formula  space group  system  method  remark  result  experiment
CrMoO6  P4/mmm  -  PET-OMat-S (machine-learned potential)  -  min. optical phonon freq. at Γ (imag. as negative) -268.7 cm^-1  -
Ba$_{4}$Cr$_{6}$WO$_{16}$  Fmm2, no. 42  -  PBE+U  -  formation energy from the elements -2.38 eV per atom  -
PX-phase PbTiO$_{3}$  -  +0.75% biaxial strain in the (001) plane  PBE  -  ε$_{⊥}$ (normal to the (001) plane) -0.383 %  -
PdAgCuBi  P3m1, no. 156  -  PET-OMAD-S (machine-learned potential)  -  shear modulus (VRH average) 14.44 GPa; Hill-averaged Young's modulus 41.19 GPa; single-crystal elastic constant C11 96.75 GPa; single-crystal elastic constant C12 81.22 GPa; single-crystal elastic constant C13 96.65 GPa; single-crystal elastic constant C33 145.4 GPa  -
InGaSSe  Pm, no. 6  -0.75% uniaxial strain along [100]  PBE+D3(BJ)  -  lattice parameter a 6.560 Å; b 3.827 Å; lattice constant c 16.07 Å; mass per unit volume 4.865 g/cm³; mean NN distance 2.483 Å; minimum first-shell distance around Se 2.481 Å  -
SbSBr  Pnma, no. 62  -  PBE+D3(BJ)  -  maximum first-shell Sb–neighbour separation r$_{max}$ 2.946 Å  -
Bi$_{3}$SbTe$_{6}$  R3m, no. 160  -0.5% biaxial strain in the (0001) plane  rev-vdW-DF2  -  calculated minimum direct band gap 0.219 eV  -
GaAlCO  P3m1, no. 156  +3.6% uniaxial strain along [0001]  PBE+D3(BJ)  -  average volume per atom 12.2 Å3/atom  -
Cu$_{2}$GaAlO$_{4}$  P$\bar{3}$m1, no. 164  -  PBEsol  -  average volume per atom 10.4 Å3/atom  -
Au$_{2}$C$_{3}$I  R$\bar{3}$m, no. 166  -  SevenNet-l3i5 (machine-learned potential)  without LO-TO splitting  highest-frequency Γ mode without LO–TO splitting 815 cm^-1  -
Li$_{2}$YTe$_{2}$F  Cmmm, no. 65  -  PBE  -  electron band mass 0.32 m_0  -
NaNbO$_{3}$  Pm, no. 6  -  WC  -  calculated minimum direct band gap 2.873 eV  NaNbO3 (Pbcm): smallest direct gap 4.45 eV (295 K, spectroscopic ellipsometry)
NiCoB2  I-4m2  -  LDA  -  electronic DOS in a window of about ±0.2 eV centered on the Fermi energy 0.309 states/eV per atom  -
ScCu4Al8  I4/mmm  -  PBE  -  average volume per atom 15.0 Å3/atom  -
SrTiO$_{3}$  P4mm, no. 99  +1.6% biaxial strain in the (001) plane  PBE  -  electron band mass 0.58 m_0  SrTiO3 (phase not stated): electron mass 5 m_e (1.4e+20 carriers per cm³, 0.3 to 4 K, density-of-states, all ellipsoids, n-type, electronic heat capacity)
MoTe$_{2}$  -  2D sheet, +1% biaxial strain in its plane  Stillinger-Weber (force field)  -  total energy per atom referenced to zero strain 2.471 meV atom⁻¹; mean in-plane stress (σ$_{xx}$ + σ$_{yy}$)/2 (negative in compression) 1.034 N/m  -